{"compound": "C3Ta2Zr", "space_group": "C2/m, #12", "method": "r2SCAN meta-GGA", "density [g/cm³]": 11.60, "energy above competing phases [meV/atom]": 0, "cohesive energy [eV/atom]": 8.23, "states at Fermi level [per eV per atom]": 0.26}
{"compound": "AlO3Pm", "space_group": "Pnma, #62", "method": "HSE06 hybrid DFT", "remark": "4f levels left out", "calculated least direct gap [eV]": 5.84}
{"compound": "ruthenium monoboride", "space_group": "P-6m2, #187", "method": "r2SCAN meta-GGA", "formation energy [eV/atom]": -0.36}
{"compound": "C4Hf5Ta (001)", "space_group": "C2/m, #12", "method": "r2SCAN meta-GGA", "surface energy [J/m2]": 2.22}
{"compound": "Au4BaPt", "space_group": "P-6m2, #187", "method": "r2SCAN meta-GGA", "formation energy [eV/atom]": -0.51}
{"compound": "Ta4FeSi", "space_group": "P4/mcc", "system": "(111) surface", "method": "r2SCAN meta-GGA", "surface energy [J/m2]": 2.83}
{"compound": "LaMg2N4Ta", "space_group": "I-42m, #121", "method": "an estimate of Ce³⁺'s light (PBEsol ΔSCF and a learned potential's force constants)", "estimated Stokes shift of Ce³⁺ [eV]": 0.18, "estimated width of each of Ce³⁺'s two emission bands at 300 K [meV]": 182}
{"compound": "ScSi2Sm2", "space_group": "P4/mbm, #127", "method": "r2SCAN meta-GGA", "volume [Å³/atom]": 23.3}
{"compound": "Ti2CrC3", "space_group": "P63/mmc", "system": "(10-14) surface", "method": "r2SCAN meta-GGA", "surface energy [J/m2]": 2.74}
{"compound": "Ni3InBi", "space_group": "Pnma", "method": "HSE06 hybrid DFT", "calculated band gap [eV]": 0.00}
{"compound": "MAX-phase Hf2NSn", "method": "r2SCAN meta-GGA", "volume [Å³/atom]": 16.6}
{"compound": "BeCa6Sb14Zn14", "space_group": "P3, #143", "system": "non-spin-polarized", "method": "HSEsol", "calculated band gap [eV]": 0.52}